Compound & Symmetry & Case & Method & Volume per atom [Å³ per atom] & experiment \\
\hline
Sn2Ni3Y & #191 & - & r2SCAN meta-GGA & 17.5 & - \\
GaCoDy3Se7 & #173 & - & r2SCAN meta-GGA & 23.3 & - \\
IrPTe & #198 & - & r2SCAN meta-GGA & 18.6 & - \\
Lu3S4I & #9 & - & GGA-PBE & 27.0 & - \\
Rh2ScP & #62 & - & GGA-PBE & 15.1 & - \\
α-LaB3O6 & - & - & r2SCAN meta-GGA & 10.6 & volume 10.53 Å³/atom (diffraction) \\
Ba2ZnBi2 & Ibam & - & r2SCAN+rVV10 & 37.2 & volume 36.96 Å³/atom (200 K, diffraction) \\
Ti2BaO5 & #59 & - & r2SCAN meta-GGA & 15.1 & Ti2BaO5 (C2): volume 12.70 Å³/atom (293 K, diffraction) \\
MnBO3 & #148 & - & r2SCAN+U & 9.2 & - \\
MoBr3 & #189 & - & r2SCAN+rVV10 & 28.4 & MoBr3 (Pmmn): volume 28.53 Å³/atom (diffraction) \\
KPd3As2 & R-3m & - & r2SCAN meta-GGA & 22.5 & - \\
YNaSe2 & #166 & - & r2SCAN meta-GGA & 25.6 & - \\
CoNiO2 & #123 & - & r2SCAN meta-GGA & 9.2 & - \\
CuLaAs & #194 & - & GGA-PBE & 21.7 & - \\
NiCo & #166 & - & r2SCAN meta-GGA & 10.6 & - \\
Re2V & #139 & - & r2SCAN meta-GGA & 14.1 & - \\
Y2Te2S & #166 & - & r2SCAN+rVV10 & 30.4 & - \\
Pd7Lu12 & #204 & - & r2SCAN meta-GGA & 23.3 & - \\
Ba3RhSe5 & P63/mcm & no spin & r2SCAN meta-GGA & 28.2 & - \\
Na2CrAs & Cmcm & - & r2SCAN meta-GGA & 22.8 & - \\
VCoI5 & #2 & - & r2SCAN+U+rVV10 & 33.5 & - \\
NdLi2Te2 & #164 & - & GGA-PBEsol & 25.6 & - \\
SnAuF8 & #12 & - & GGA-PBE & 16.3 & - \\
Ni2Mn3F10 & C2/m & - & r2SCAN+U & 12.1 & - \\